Calculated properties

tetragonal K2TaSbO6 (P4/mmm, tetragonal) (+1% [110] uniaxial strain) was studied in HSE06@PBE, where its calculated energy gap equals 2.34 eV. Within PBE+D3, trigonal Hg3STe2 (P3m1, trigonal) (+1.5% [0001] uniaxial strain) (remark: without LO-TO splitting) is found to have a highest Γ-point phonon frequency of 234 cm-1. trigonal CuCo2AuSn2 (P-3m1, trigonal) was studied in LDA (remark: doubtful: it includes the strain energy of another functional's geometry), where its heat of formation equals 0.06 eV per atom. Within PBE, orthorhombic MgCuPCl (Pmm2, orthorhombic) is found to have a density of states N(E) averaged over approximately EF ± 0.2 eV of 0.259 states/eV per atom and an average electron speed at the Fermi level of 4.445 10⁵ m/s. Within vdW-DF-cx, cubic zirconium trialuminide is found to have a density of states N(E) averaged over approximately EF ± 0.2 eV of 0.451 states/eV per atom. Within SCAN, Ti3Co3Ge2Si (P-6) is found to have a density of states N(E) averaged over approximately EF ± 0.2 eV of 0.678 states/eV per atom. hexagonal Ca3Au3SbPAs (P-6, hexagonal) was studied in LDA (remark: doubtful), where its density of states N(E) averaged over approximately EF ± 0.2 eV equals 0.061 states/eV per atom. AgCd2OH3 (P4/mmm) was studied in PBEsol, where its average volume per atom equals 13.0 Å³/atom. Within PET-OMat-S (machine-learned potential), rhombohedral PbCd6S7 (R3m, rhombohedral) (remark: without LO-TO splitting) is found to have a highest Γ-point phonon frequency of 286 cm-1. rhombohedral Cd2AsI (R3m, rhombohedral) was studied in PBE+D3(BJ) (remark: without LO-TO splitting), where its highest Γ-point phonon frequency equals 207 cm-1. Within WC, rock-salt RbBr (Fm-3m) is found to have an average volume per atom of 40.5 Å³/atom. Experiment gives it a volume of 40.65 Å³/atom (diffraction). monoclinic ordered Ge0.25Si0.75 (Cm, monoclinic) (+1% [001] uniaxial strain) was studied in RPBE, where its electron effective mass equals 0.26 m_e. Within PBE, monoclinic Y2GeSiO7 (Cm, monoclinic) is found to have a heat of formation of -2.90 eV per atom. orthorhombic Ga2AlAsSb2 (Imm2, orthorhombic) was studied in PET-OMat-S (machine-learned potential), where its heat of formation equals -0.21 eV per atom. monoclinic InSe (C2/m) was studied in LDA, where its average volume per atom equals 24.9 Å³/atom. Within MACE-MPA-0 (machine-learned potential), trigonal Ba3ZrNb2O9 (P-3m1, trigonal) is found to have a C44 of 82.63 GPa. cubic NaLaSn2O6 (Fm-3m, cubic) was studied in revPBE (remark: doubtful: it includes the strain energy of another functional's geometry), where its heat of formation equals -1.78 eV per atom. Within PET-OMat-S (machine-learned potential), rhombohedral ordered Cd0.5Zn0.5O (R3m, rhombohedral) ((0001) in-plane biaxial strain of +2%) is found to have an E_strained − E_unstrained of 5.484 meV atom⁻¹ and a mean biaxial stress (tension positive) of 2.986 GPa. rhombohedral CaTiO3 (calcium titanate) (R3m, rhombohedral) was studied in SevenNet-l3i5 (machine-learned potential), where its heat of formation equals -3.09 eV per atom. Measurements on CaTiO3 (Pnma) find a formation enthalpy of -1660.6 kJ/mol (298 K). rhombohedral ZrTaC2 (R-3m, rhombohedral) (+1.2% [0001] uniaxial strain) was studied in PW91, where its density of states N(E) averaged over approximately EF ± 0.2 eV equals 0.285 states/eV per atom and its average electron speed at the Fermi level equals 7.238 10⁵ m/s. monoclinic PtPdTe2Se2 (Pm, monoclinic) was studied in r2SCAN, where its density of states N(E) averaged over approximately EF ± 0.2 eV equals 0.376 states/eV per atom. orthorhombic TiTaNb2Co4 (Amm2, orthorhombic) was studied in PET-OMat-S (machine-learned potential), where its average volume per atom equals 14.0 Å³/atom. tetragonal BaPdF4 (I4/mcm, tetragonal) ((110) in-plane biaxial strain of -1.5%) was studied in PBE, where its E_strained − E_unstrained equals 2.714 meV atom⁻¹ and its mean biaxial stress (tension positive) equals -1.336 GPa. Within r2SCAN, YAu2Tl (Fm-3m) (at 0.5 GPa) is found to have a lowest Γ-point phonon frequency excluding acoustic modes (imaginary reported as negative) of 68.32 cm-1.